Computed values

SnSi11 (C222, #21), neutral Li interstitial (Li_i), Si-rich case, periodic cell with 48 atoms
functional: DFT-LDA
remark: doubtful: it includes the strain energy of another functional's geometry
defect formation enthalpy ΔH_f: -0.23 eV

LaPtGe2 (Cmcm, #63)
functional: PET-MAD-S 1.6 (machine-learned potential)
mean atomic volume: 21.2 Å³ per atom

HfTiV2Se8 (C2/m, #12), ultrathin sheet, layer count 1
functional: r²SCAN+D3(BJ)
electronic DOS in a window of about ±0.2 eV centered on the Fermi energy: 0.274 states/eV per atom
spin polarization around the Fermi energy: 63.74 %
largest on-site spin moment: 1.409 μ_B

SnReS4 (Cm, #8)
functional: rVV10
remark: doubtful: the cells may differ in a second way, such as a distortion that only some of them made, so their differences needn't come from the stated change
ρ_calc: 5.739 g cm⁻³
mean nearest-neighbour (NN) spacing: 2.515 Å

Ca3In12Sn (P4/mmm), Tl substituting for In (site 1 of 5), 1 in 24
functional: GGA-PBEsol
electronic DOS in a window of about ±0.4 eV centered on the Fermi energy: 0.481 states/eV per atom

SnGe9Si2 (Cm, #8), substitutional As on the Ge site (As_Ge) (site 4 of 9), 1 in every 27 substituted
functional: revTPSS
remark: doubtful: it includes the strain energy of another functional's geometry
energy of substitution: 0.50 eV

ScZrSe(110) slab (P4/nmm, #129), 10.7 Å thick
functional: r²SCAN
E_vac − E_F: 3.71 eV

CoOsF6 (R-3), (11-20) surface, 7.8 Å film
functional: r²SCAN
mean nearest-neighbour (NN) spacing: 1.897 Å
film thickness measured between the outermost atomic centers: 7.768 Å
smallest interatomic separation: 1.799 Å

HfNb3WC5 (R3m, #160), neutral Hf on the Nb site (Hf_Nb) (site 1 of 3), supercell of 40 atoms
functional: HSE
electronic DOS in a window of about ±0.4 eV centered on the Fermi energy: 0.259 states/eV per atom

Ni3GeSe4 (I-42m, #121)
functional: MACE-MPA-0 (machine-learned potential)
elastic modulus C44: 29.85 GPa
Poisson's ratio (Voigt–Reuss–Hill average): 0.395
longitudinal sound speed in the polycrystalline material: 4.051 km/s
v_t (polycrystal): 1.688 km/s
Debye temperature Θ_D from the average sound velocity: 210.2 K

RbKPtTe2 (Imm2, #44)
functional: SOGGA11
mean atomic volume: 40.1 Å³ per atom

CdIn4Sb4S(11-20) slab (R3m, #160), 6.8 Å thick
functional: SevenNet-0 (machine-learned potential)
E_surf: 0.28 J/m²

Ti4N (Pm-3m, #221)
functional: PBEsol+DMFT
maximum dynamically screened moment of a d shell in the paramagnetic state: 0.359 μ_B
largest instantaneous d-shell magnetic moment: 1.716 μ_B

In5P2As2Sb (Cm, #8)
functional: HSE
heat of formation: -0.30 eV per atom

Li2BaSiSSe3 (Cm)
functional: r²SCANh
calculated widest band gap in the vicinity of the Fermi level: 3.102 eV
calculated HOMO-LUMO gap: 3.102 eV

Ni5Ge (Cmme)
functional: MACE-MPA-0 (machine-learned potential)
Hill shear modulus: 65.00 GPa
E_VRH: 175.4 GPa
Poisson's ratio (Voigt–Reuss–Hill average): 0.349
longitudinal sound speed in the polycrystalline material: 5.575 km/s
v_t (polycrystal): 2.685 km/s
Debye temperature Θ_D from the average sound velocity: 401.2 K

TaPd2Cu (I4/mmm)
functional: GGA-PBEsol
electronic DOS in a window of about ±0.4 eV centered on the Fermi energy: 0.505 states/eV per atom

Mo2S2TeSe (Imm2, #44)
functional: GGA-PBEsol
electronic DOS in a window of about ±0.4 eV centered on the Fermi energy: 0.588 states/eV per atom

Ba5Ca(010) slab (Amm2, #38), 4.3 Å thick
functional: GGA-PBEsol
E_vac − E_F: 2.37 eV

CoTeS (P3m1, #156), ultrathin sheet, 2 ML
functional: DFT-LDA
electronic DOS in a window of about ±0.2 eV centered on the Fermi energy: 0.577 states/eV per atom

AgIn3As2Te2 (P-4m2, #115), substitutional Sn on the In site (Sn_In) (next to 2 As and 2 Te), 1 in every 12 substituted
functional: B1WC
remark: doubtful
M_tot per cell: 0.999 μ_B

MnCl2Br2 (P-1, #2), neutral Mn vacancy (V_Mn), 30 atoms per supercell, pure elements as reference
functional: r²SCAN+rVV10
remark: doubtful: it includes the strain energy of another functional's geometry
defect formation enthalpy ΔH_f: 4.46 eV

Ga6Al15Si2P19 (P1, #1), well-separated dopants
functional: GGA-PBEsol
remark: doubtful: the reference from which the result counts may be unsound
defect–defect interaction energy (negative if attractive): -0.235 eV

calcium hexafluoroplatinate (R-3, #148), substitutional Cd on the Ca site (Cd_Ca), 1 in every 4 substituted
functional: HISS
remark: doubtful: it relaxed to a cell whose proportions differ from the given one's by over 8%
calculated widest band gap in the vicinity of the Fermi level: 5.463 eV
calculated HOMO-LUMO gap: 5.463 eV

InMnGaF6 (P312, #149)
functional: OFR2
largest on-site spin moment: 4.574 μ_B

BaMg2Sn2 (P4/nmm), (100) surface, 9.7 Å film
functional: DFT-LDA
E_vac − E_F: 3.67 eV

lead metastannate (I4/mcm, #140)
functional: HLE17
calculated bandgap: 1.97 eV
observed: PbSnO3 (Fd-3m): band gap = 2.8 eV (powder, UV-vis diffuse reflectance)

PtAl4Si(10-10) slab (R-3m, #166), 7.3 Å thick
functional: N12
remark: doubtful: it includes the strain energy of another functional's geometry
E_surf: 1.42 J/m²

Cr2CoB2(101) slab (P4/mbm, #127), 5.2 Å thick
functional: HSE
electronic DOS in a window of about ±0.2 eV centered on the Fermi energy: 0.274 states/eV per atom
spin polarization around the Fermi energy: 1.56 %
largest on-site spin moment: 3.390 μ_B

Sc3Se2S (Immm), (001) surface, 17.1 Å film
functional: HSE
electronic DOS in a window of about ±0.2 eV centered on the Fermi energy: 0.376 states/eV per atom

ordered GaSe0.25S0.75 (C2/m, #12), ultrathin sheet, layer count 1
functional: rVV10
electron affinity χ: 4.31 eV

Pt5NiGeSi2(100) slab (I-4m2, #119), 3.9 Å thick
functional: HSE
E_vac − E_F: 4.89 eV